Computed values

- NiFePBr, free-standing 2D crystal, in-plane uniaxial ε = +0.8%, ⊥ shortest lattice translation: optB88-vdW (remark: doubtful) work function 4.97 eV
- simple cubic bismuth (space group Pm-3m, cubic): GGA-PBE bulk modulus 47 GPa [observed: Bi (trigonal, R-3m): bulk modulus 32.5 GPa (single crystal, 300 K, Reuss value from single-crystal elastic constants)]
- MgPbZn2Te4 (space group P-4m2, tetragonal): PBE+D3(BJ) hole mass (harmonic mean over directions) 0.673 m_e
- In6GaAlN8 (space group P3m1, trigonal): PBE+D4 hole mass (harmonic mean over directions) 0.162 m_e
- TaSiCSn (space group P3m1, trigonal), at 10 GPa: GGA-PBEsol change in volume -6.252 %
- La2FeScO6 (space group P4/mmm): GGA-PBEsol energy of formation -2.92 eV per atom
- Mn3SnC (space group Pm-3m), +2.4% biaxial strain in the (111) plane: MACE-MPA-0 (machine-learned potential) energy relative to the unstrained cell 7.978 meV/atom, mean in-plane stress, positive in tension 4.179 GPa
- CuMnP (space group P4/nmm, tetragonal), uniaxial strain ε = +2.4% along [100]: GGA-PBE density of states within about 0.2 eV of the Fermi level 0.282 states/eV per atom, largest spin moment on one atom 2.935 μB, energy relative to the unstrained cell 2.630 meV/atom, uniaxial stress, positive in tension 3.079 GPa
- molybdenum diselenide (MoSe2), free-standing 2D crystal, at the lattice parameters of MoS2: HSE06@PBE electron affinity 3.44 eV
- ferroferric oxide (Fe3O4) (space group Fd-3m, cubic), (110) biaxial strain, ε = +1.6%: TPSS (remark: not the ground state) net moment 0.86 μB per atom [observed: unstrained Fe3O4 (Fd-3m): saturation moment per atom 0.6 μB (0 K)]
- Sr2RuTaO6 (space group P4/mmm): HSE03 theoretical band gap 0.00 eV
- SnGeSiN4 (space group Pm), -3.6% biaxial strain in the (100) plane: HSE06@PBE theoretical band gap 2.93 eV
- TiWGe (space group P-62m, hexagonal), at 12 GPa: r²SCAN volume 14.9 Å³ per atom
- Ru3Co2Ni (space group P4/mmm, tetragonal): GGA-PBE energy of formation 0.30 eV per atom
- Zr4CN3 (space group Pm-3m, cubic): MACE-MPA-0 (machine-learned potential) shear modulus (Hill average) 156.9 GPa, Young's modulus (Hill average) 388.2 GPa, elastic constant C11 498.4 GPa, elastic constant C12 119.8 GPa, elastic constant C44 138.4 GPa, Poisson's ratio (Hill average) 0.237
- NiFe (space group Pm-3m, cubic), at 7.5 GPa: LDA density of states within about 0.2 eV of the Fermi level 1.625 states/eV per atom, spin polarisation near the Fermi level -82.71 %, largest spin moment on one atom 2.667 μB [observed: NiFe (alloy, Fm-3m) at ambient pressure: ordered moment 2.6 μB (for Fe, neutron diffuse scattering)]
- Pt2GeSi (space group Pmc21, orthorhombic), at the lattice parameters of Ni2GeSi: GGA-PBE density of states within about 0.2 eV of the Fermi level 0.200 states/eV per atom
- CdZnO2 (space group P3m1): revPBE+D3 theoretical band gap 0.19 eV
- WNbSi4 (space group I41/amd): MACE-MPA-0 (machine-learned potential) shear modulus (Hill average) 164.4 GPa, Young's modulus (Hill average) 404.4 GPa, elastic constant C11 491.4 GPa, elastic constant C12 76.04 GPa, elastic constant C13 134.8 GPa, elastic constant C33 591.0 GPa
- BaPbTi2O6 (space group P4mm, tetragonal), at the lattice parameters of SrPbTi2O6: revPBE theoretical smallest direct gap 1.996 eV
- niobium(V) oxide (Nb2O5) (space group I4/mmm, tetragonal), at 5 GPa: HSE06@PBE theoretical smallest direct gap 2.985 eV [observed: Nb2O5 (orthorhombic, Pbam) at ambient pressure: band gap 3.5 eV]
- GaAlSb2 (space group F-43m, cubic): GGA-PBE volume 30.1 Å³ per atom
- InB5As6 (space group Amm2, orthorhombic): rev-vdW-DF2 density 4.313 g/cm³, mean distance to the nearest neighbour 2.008 Å, lattice constant b 3.489 Å, lattice constant c 18.89 Å, mean distance from the In site to its 3 nearest neighbours 2.383 Å
- GeSiN2O (space group Cc, monoclinic), uniaxial strain ε = +2% along [010]: HSE06@PBE theoretical smallest direct gap 5.363 eV
- cubic STO (space group Pm-3m, cubic), uniaxial [110] strain of +2.4%, laterally clamped: HSE theoretical smallest direct gap 3.546 eV [observed: unstrained SrTiO3 (cubic perovskite, Pm-3m): smallest direct gap 3.75 eV]
- KCuH3 (space group I4/mcm), -1.2% uniaxial strain along [110]: GGA-PBEsol (remark: doubtful: the cells may differ in a second way, such as a distortion that only some of them made, so their differences needn't come from the stated change) mean distance to the nearest neighbour 1.820 Å
- BAl2N3 (space group P3m1, trigonal): GGA-PBE volume 9.1 Å³ per atom
- GeSiO4 (space group Cmmm), +1% uniaxial strain along [010]: rigid-ion Morse (force field) energy relative to the unstrained cell 1.275 meV/atom, uniaxial stress, positive in tension 4.572 GPa
- L21 MnCo2Sb: r²SCAN (remark: doubtful) density of states within about 0.2 eV of the Fermi level 0.195 states/eV per atom, spin polarisation near the Fermi level 99.76 %
- PtCuSn2 (space group P-3m1, trigonal), (0001) biaxial strain, ε = -0.8%: GGA-PBEsol (remark: doubtful) energy relative to the unstrained cell 1.495 meV/atom
- Zn8S7Se (space group Fmm2, orthorhombic): rev-vdW-DF2 energy of formation -0.52 eV per atom
- Cu2ZnZrS4 (space group I-42m, tetragonal): optB88-vdW (remark: doubtful: it includes the strain energy of another functional's geometry) energy of formation -0.95 eV per atom